Simulation summary

crystal, space group, case, method, remark, result, experiment
cubic Al4As3P, P-43m, -, GFN1-xTB (tight binding), -, volume 22 Å^3/atom, -
monoclinic molybdenum diarsenide, C2/m, -, r²SCAN, -, a 9.073 Å; b lattice parameter 3.327 Å; cell parameter along the c axis 7.744 Å; density ρ 8.014 g/cm³; nearest-neighbor distance averaged over all atoms 2.545 Å; conventional unit cell angle β 119.4 deg, "a = 9.064, c = 7.718 Å (monoclinic, single crystal, X-ray diffraction, on the paper's own axes)"
rhombohedral O3TiV, R3c, "substitutional lead on the vanadium site (Pb_V), 25% Pb", PBEsol, "not the ground state; doubtful: the moment doesn't fit the electron count, so bands are partly filled on this k-mesh", net μ_spin per cell 6.52 Bohr magnetons; maximum site-projected spin moment 1.868 Bohr magnetons, -
orthorhombic Hf2N2S, Immm, "neutral native nitrogen interstitial (N_i), 25-atom cell", PBEsol, -, maximum host-atom displacement 0.973 Å, -
trigonal CHf2N2Ti, P3m1, "neutral hafnium-site vacancy (V_Hf) (next to 6 N), 24-atom cell, from the pure elements", PET-OMat-S (machine-learned potential), -, E_f 3.2 eV, -
trigonal Cl2CuLi (11-20), P3m1, 5.8 Å film, PBEsol+D3(BJ), doubtful: it includes the strain energy of another functional's geometry, γ_surf 0.4 J m⁻², -
rhombohedral MgY2, R32, "neutral magnesium-site vacancy (V_Mg), 24-atom cell, Y-rich", PBEsol, -, E_f 1.6 eV, -
tetragonal Cu2Pt (1 0 0), I4/mmm, 5.5 Å film, r²SCAN, -, density of states within about 0.2 eV of the Fermi energy 0.608 states/eV per atom, -
orthorhombic O4SnTi, Cmmm, -, MS2, -, calculated energy band gap 2.0 eV, -
C54 titanium disilicide (1 0 0), -, 4.8 Å film, PBE, -, γ_surf 1.9 J m⁻², -
cubic CdIn4MgO8, F-43m, -, r²SCAN, doubtful: it includes the strain energy of another functional's geometry, formation energy per atom -1.9 eV per atom, -
C15 Ni2Sc, -, "substitutional tantalum on the scandium site (Ta_Sc), 1 in 8", PBEsol, -, substitution energy E_sub 1.1 eV, -
vacancy-ordered double perovskite rubidium hexachlorotellurate (1 1 1), Fm-3m, 6.1 Å film, LDA, -, IP 6.3 eV, -
orthorhombic AlAs4BIn2, Pmm2, -, HSE06, -, calculated energy band gap 0.9 eV, -
cubic InN4Sc3, Pm-3m, "neutral scandium-site vacancy (V_Sc), 32-atom cell", r²SCAN, -, average outward displacement of the defect's nearest neighbors 0.137 Å; maximum host-atom displacement 0.139 Å, -
rhombohedral GaInSSe, R3m, "neutral sulfur-site vacancy (V_S), 28-atom cell", PBE+D3(BJ), -, average outward displacement of the defect's nearest neighbors -0.208 Å; maximum host-atom displacement 0.223 Å, -